Simulation summary

Compound	Space group	experimental value	Method	Average volume per atom [Å³ per atom]
Ac4NiMn2PdO12	R-3	-	r²SCAN+U	12.6
Ba2Mn2CuAlAs4	P-4m2	-	r2SCAN	22.7
RbMoN2	R-3m	-	PBE	14.0
CsBeAs	P63/mmc	-	r2SCAN	26.4
CsNbF6	Fm-3m	CsNbF6 (R-3): volume 18.22 Å³/atom (diffraction)	HSE06	30.1
LaMnC	P42/mmc	-	PBE	18.7
ScFe6Sn6	P6/mmm	-	PBE	17.1
Li2SiF6	P312	-	PBE0	10.0
Na2ZrSe3	C2/m	volume 23.81 Å³/atom (diffraction)	r²SCAN+rVV10	23.5
Cs2RbCeCl6	Fm-3m	-	r2SCAN	39.7
AgAl3As2Se2	P-4m2	-	r2SCAN	23.8
SrLu2O2F4	Pm	-	r²SCAN+rVV10	12.1
Ba5Si3	I4/mcm	Ba5Si3 (P4/ncc): volume 36.77 Å³/atom (diffraction)	PBE	37.3
Co2Al3Si3	I-4m2	-	r2SCAN	14.7
Cs2CrI4Br	P4/mmm	-	r²SCAN+U	45.4
Cr3VO7(OH)	Pm	-	r2SCAN	9.0
LuScO3	Ibca	-	HSE06	12.9
SrBe(CN2)2	I-42d	-	r2SCAN	12.2
SrFe2O4·H2O	Cm	-	r²SCAN+rVV10	10.5
ZrIrSn	F-43m	ZrIrSn (P-62m): volume 18.88 Å³/atom (diffraction)	r2SCAN	21.5
CsAgTe2	P4/nmm	-	r2SCAN	36.4
NaFeF4	P-1	NaFeF4 (P21/c): volume 12.99 Å³/atom (diffraction)	r²SCAN+U	13.2
BaMn2Bi2	I4/mmm	-	r²SCAN+rVV10	29.3
K2LiScSb2	Ibam	-	r2SCAN	32.6
Sb2O3	Pnma	Sb2O3 (Fd-3m): volume 17.34 Å³/atom (diffraction)	PBE	19.5
LaBiSb4	P21/m	-	r2SCAN	32.7
NaLaSe2	R-3m	-	r²SCAN+rVV10	28.0
Sc4SiTe2	I4/mcm	-	PBE	23.0
MnFe2Cl7	P1	-	r²SCAN+rVV10	21.1
K2C3O7	C2	-	r2SCAN	15.1
AgZnF5	P-1	-	r2SCAN	13.7
TeSe2	C2	-	r²SCAN+D3	29.0